compound; space group; case; functional; remark; result; observed
ordered Mn2FeSi0.5Ge2.5; No. 71; -; r2SCAN; -; "density 6.813 g/cc; average nearest-neighbor distance ⟨d_NN⟩ 2.473 Å; cell length a 5.023 Å; b 8.210 Å; lattice constant c 8.542 Å; average distance from Ge to its 6 nearest neighbors 2.506 Å"; -
Al2PAs; Pmc21; +1% uniaxial strain along [100]; PBEsol; -; volume 21.8 A^3/atom; -
Sn3GeO8; P-4m2; at 10 GPa; r2SCAN; without LO-TO splitting; highest-frequency Γ mode without LO–TO splitting 855 cm^-1; -
Sc2GaN3; No. 139; -; HSE06; -; volume 10.8 A^3/atom; -
α-Bi2Se3; -; uniaxially strained by -3% along [0001]; r²SCAN+D3(BJ); -; volume 28.5 A^3/atom; unstrained Bi2Se3 (R-3m): volume = 28.38 Å³/atom (diffraction)
AlPS4; No. 82; (001) in-plane biaxial strain of -1%; PBEsol; -; volume 21.8 A^3/atom; unstrained AlPS4 (P222): volume = 23.99 Å³/atom (diffraction)
HfNbSi4C6; No. 8; -; PBEsol; -; lowest optical-branch frequency at the BZ center (negative for an imaginary mode) 111.9 cm^-1; -
TaWV2S8; No. 25; (010) in-plane biaxial strain of +2.4%; rVV10; without LO-TO splitting; highest-frequency Γ mode without LO–TO splitting 382 cm^-1; -
TaIrSi; F-43m; -; AM05; -; electron effective mass 0.24 m0; -
BaY3Al8; No. 156; -; rev-vdW-DF2; doubtful: it includes the strain energy of another functional's geometry; ΔE_f -0.43 eV atom⁻¹; -
Hf3Zn2In; P4/mmm; +0.5% uniaxial strain along [001]; PBEsol; -; lowest optical-branch frequency at the BZ center (negative for an imaginary mode) 62.79 cm^-1; -
MnFeB2; No. 44; -; MACE-MPA-0 (machine-learned potential); -; lowest optical-branch frequency at the BZ center (negative for an imaginary mode) 199.3 cm^-1; -
TaZnAl2; No. 119; -; HISS; -; "density of electronic states g(E) within roughly 0.2 eV on either side of the Fermi level 0.242 states/eV per atom; average electron speed at the Fermi level 7.512 10⁵ m/s; Voigt–Reuss–Hill shear modulus 97.46 GPa; Hill-averaged Young's modulus 237.3 GPa; stiffness matrix element C11 224.7 GPa; stiffness matrix element C12 144.6 GPa"; -
Hf3NbN3; No. 160; -; r²SCAN+D3(BJ)-ATM; -; ΔE_f -1.46 eV atom⁻¹; -
CaAlNi4; No. 216; lattice parameters set to CaMgNi4 values; LDA; -; density of electronic states g(E) within roughly 0.2 eV on either side of the Fermi level 0.788 states/eV per atom; -
MgYCuGa; No. 216; -; r²SCAN+D3(BJ); -; calculated E_g 0.00 eV; -
Pd9CdIn2; No. 164; -; LDA; -; density of electronic states g(E) within roughly 0.4 eV on either side of the Fermi level 0.820 states/eV per atom; -
Sc2PdCu; No. 123; -; PBEsol+SOC; -; density of electronic states g(E) within roughly 0.2 eV on either side of the Fermi level 0.719 states/eV per atom; -
KCdSbBrCl5; No. 1; -; SCAN+rVV10; doubtful; electron effective mass 1.13 m0; -
NaAuBaTeSe; No. 3; -; r2SCAN; -; volume 33.0 A^3/atom; -
CaAgSbO4; No. 82; -; r2SCAN; -; bulk modulus 34 GPa; -
B3NP2; No. 44; -; GFN1-xTB (tight binding); -; volume 9.7 A^3/atom; -
Zr2Ti2CN; Cmmm; -; LDA; doubtful: it includes the strain energy of another functional's geometry; alloy formation enthalpy from the Cmmm parent compounds Zr4CN and Ti4CN 3.833 meV per atom; -
VGeP; No. 129; -; HSE06; without LO-TO splitting; highest-frequency Γ mode without LO–TO splitting 435 cm^-1; -